Computed values

Ag6AsNO8 (space group P23) | DFT (r2SCAN) (remark: doubtful) | near-Fermi-level density of states (DOS, window half-width ≈ 0.4 eV): 0.057 states/eV per atom
WMoS2Te2, nanosheet | PBE0@PBE (remark: doubtful) | VBM depth below vacuum: 6.34 eV
Mo3W2NbS6Se6 (space group P-62m) | rev-vdW-DF2 | average volume per atom: 19.3 Å^3/atom
ZrNbZn2 (space group Amm2), (010) surface, 4.7 Å film | DFT (PBE) | mean nearest-neighbour (NN) spacing: 2.610 Å | film thickness measured between the outermost atomic centers: 3.209 Å | shortest nearest-neighbor distance: 2.450 Å
Al3NiRu2(100) (space group Cmmm), film thickness 8.2 Å | DFT (PBE) (remark: doubtful: it includes the strain energy of another functional's geometry) | γ_surf: 2.26 J/m^2
AlGa3N4 (space group P-43m), Ga_Al^{0}, supercell size: 32 atoms | DFT (PBEsol) | calculated largest gap near E_F: 2.197 eV | calculated energy separation between the highest filled and lowest empty states: 2.197 eV; vs experimental value: AlGa3N4 (alloy, P63mc): band gap 3.95 eV (film, 106 nm, 300 K, spectroscopic ellipsometry)
AlGaIn2N4(11-20) (space group P3m1), film thickness 6.7 Å | DFT (PBE) | mean nearest-neighbour (NN) spacing: 1.939 Å | film thickness measured between the outermost atomic centers: 5.420 Å | shortest nearest-neighbor distance: 1.815 Å
CdZnO2 (space group P3m1), (11-20) surface, 6.9 Å film | PBE+D3(BJ) | VBM depth below vacuum: 5.85 eV
In3GaAl2Sb6 (space group P3m1), neutral In vacancy (site 1 of 3), 36-atom cell | DFT (r2SCAN) | mean radial displacement of the defect's first coordination shell (positive outward): -0.430 Å | maximum atomic displacement in the host lattice: 0.455 Å
In2TeSe (space group R3m), nanosheet, 1-layer | PBE+D3(BJ) (remark: doubtful) | VBM depth below vacuum: 5.31 eV
WMoV2O8 (space group P1) | WC | net magnetic moment μ: 0.31 μB per atom
perovskite SnBaO3 | optB86b-vdW | bulk modulus B_0: 146 GPa; vs experimental value: bulk modulus 146 GPa (cubic, ceramic)
NbTi3N4 (space group R-3m) | PET-OMat-S (machine-learned potential) | average volume per atom: 10.0 Å^3/atom
ε-FeSi (space group P213), Co substituting for Fe, 6.25% Co | DFT (PBEsol) (remark: doubtful) | net spin magnetic moment per cell: 0.996 μB
SnCSi6 (space group R3m), Sb_Sn, on 1 of 4 sublattice sites | GFN1-xTB (tight binding) (remark: doubtful: this method may have relaxed the cell to another structure than the given one) | near-Fermi-level density of states (DOS, window half-width ≈ 0.4 eV): 0.357 states/eV per atom
zinc-blende BAs(110), film thickness 8.5 Å | DFT (PBEsol) | γ_surf: 1.70 J/m^2
SnSrS3(010) (space group Pnma), film thickness 5.8 Å | HSE06@PBE | conduction band minimum below the vacuum level: 4.24 eV
Pt2Pd3 (space group Immm) | DFT (PBE) | ΔH_f: -0.02 eV/atom
GaLi (space group Fd-3m), Ga_Li^{0}, 32-atom cell, Li-rich growth conditions | DFT (r2SCAN) (remark: doubtful) | E_form: 2.38 eV
BiScSSeTe, Te_S^{0} (next to 2 Bi and 4 Sc) in a sheet, supercell size: 20 atoms | DFT (PBE) (remark: doubtful) | VBM depth below vacuum: 5.50 eV
ZrTiN2 (space group Pmmn), (010) surface, 8.8 Å film | DFT (PBE) | work function: 2.24 eV
Ge3Si3N8 (space group Pm), Si_N^{0} (site 8 of 8), supercell size: 28 atoms | DFT (r2SCAN) | net spin magnetic moment per cell: 1 μB | largest local magnetic moment (spin contribution): 0.177 μB
β-Si3N4, C_N (site 2 of 2), 6.25% C substitution | DFT (PBEsol) | net spin magnetic moment per cell: 1 μB | largest local magnetic moment (spin contribution): 0.343 μB
SnSiO4 (space group P21) | PBE+D3 (remark: doubtful: it includes the strain energy of another functional's geometry) | ΔH_f: -1.94 eV/atom